DFT results

MgAl2S4 (Pc) was studied in r²SCANh, where its volume per atom equals 22.2 Å³/atom. Experimentally, MgAl2S4 (Pnma) has a volume of 19.10 Å³/atom (diffraction).
Within r2SCAN meta-GGA, AsIr₂SbZr₂ (No. 115) is found to have a volume per atom of 20.2 Å³/atom.
Within r2SCAN meta-GGA, MgSc₃Si (No. 64) is found to have a volume per atom of 22.3 Å³/atom.
Within r²SCAN+U, BaNi₂O₆Ti (No. 1) is found to have a volume per atom of 11.7 Å³/atom.
Cu₂Se₃ (No. 2) was studied in r²SCAN+rVV10, where its volume per atom equals 21.8 Å³/atom.
Ca₃GaLaSb₄ (No. 14) was studied in r2SCAN meta-GGA, where its volume per atom equals 31.4 Å³/atom.
Within r2SCAN meta-GGA, δ-AuSn is found to have a volume per atom of 23.0 Å³/atom. In the lab, it shows a volume of 22.35 Å³/atom (diffraction).
Ca₂SiSnTe₆ (No. 12) was studied in r2SCAN meta-GGA, where its volume per atom equals 33.7 Å³/atom.
Mg₃O₂ (No. 129) was studied in r2SCAN meta-GGA, where its volume per atom equals 11.8 Å³/atom.
C₄Co (No. 12) was studied in r²SCAN+rVV10, where its volume per atom equals 7.4 Å³/atom.
Within r2SCAN meta-GGA, ZrRu2O5 (P21/c) is found to have a volume per atom of 11.0 Å³/atom.
Within r2SCAN meta-GGA, CoCrP₃PdSr (No. 62) is found to have a volume per atom of 16.1 Å³/atom.
Within r²SCAN+rVV10, Bi₂IrSe₅ (No. 10) is found to have a volume per atom of 25.6 Å³/atom.
Within r²SCAN+U, Co₃CuO₄ (No. 5) is found to have a volume per atom of 9.7 Å³/atom.
Within r²SCAN+rVV10, AuS₅SbTa (No. 2) is found to have a volume per atom of 23.4 Å³/atom.
Ni₃O₅V (No. 2) was studied in r²SCAN+U, where its volume per atom equals 10.0 Å³/atom.
Within r²SCAN+U, Mn2WO5 (P-1) is found to have a volume per atom of 14.4 Å³/atom.
Within r²SCAN+rVV10, MoO₅Sn (No. 14) is found to have a volume per atom of 12.0 Å³/atom.
As₄Cu₃W (No. 8) was studied in r²SCAN+rVV10, where its volume per atom equals 16.3 Å³/atom.
CdTi2Se4 (C2/m) was studied in r2SCAN meta-GGA, where its volume per atom equals 22.0 Å³/atom.
Within r2SCAN meta-GGA, Ge₅Pt₄ (No. 194) is found to have a volume per atom of 18.2 Å³/atom.
MgNi₅Sc (No. 160) was studied in r2SCAN meta-GGA, where its volume per atom equals 12.8 Å³/atom.
Within r²SCAN+rVV10, HfP₂Se₇ (No. 15) is found to have a volume per atom of 28.2 Å³/atom.
Within r2SCAN meta-GGA, HfZr2C (R-3m) is found to have a volume per atom of 18.5 Å³/atom.